Computed values

1. NbTe4 (P4/mcc), +2.25% uniaxial strain along [001]: TM cell volume per atom 29.1 Å³ per atom [expt.: unstrained NbTe4 (P4/mcc): volume 27.67 Å³/atom (diffraction)]
2. WZnPb2O6 (I4/m, tetragonal), pressure: 12 GPa: SevenNet-0 (machine-learned potential) cell volume per atom 12.4 Å³ per atom
3. PbCd2Se2Te (P3m1, trigonal): PBEsol conduction-band effective mass 0.17 m_e
4. BeAs2 (P2_1/c, monoclinic), pressure: 5 GPa: PBEsol hole conductivity effective mass (directional harmonic mean) 0.299 m_e
5. Ni3Pd3Mn2 (Pmmm, orthorhombic): SevenNet-l3i5 (machine-learned potential) Hill-averaged shear modulus G_H 67.61 GPa, Young's modulus E in the Hill approximation 175.8 GPa, ν_VRH 0.300, longitudinal wave velocity of the polycrystalline aggregate 4.961 km/s, polycrystalline shear wave velocity 2.653 km/s, Debye temperature from elastic constants 374.5 K
6. NbNaCs2OF5 (I4mm, tetragonal): MGGAC (remark: doubtful: the average over energy may be far from the value at the Fermi level itself, and can even change the other way) D(E) averaged from about 0.2 eV below to about 0.2 eV above E_F 0.549 states/eV per atom
7. Au5Ga3 (P4/mmm): PBEsol+D3 (remark: doubtful: it includes the strain energy of another functional's geometry) E_f -0.17 eV atom⁻¹
8. MnAl6Sn2 (P-62m): MACE-MPA-0 (machine-learned potential) Hill-averaged shear modulus G_H 9.95 GPa, Young's modulus E in the Hill approximation 28.36 GPa, elastic constant C11 78.51 GPa, elastic constant C12 68.37 GPa, elastic constant C13 49.91 GPa, elastic constant C33 78.96 GPa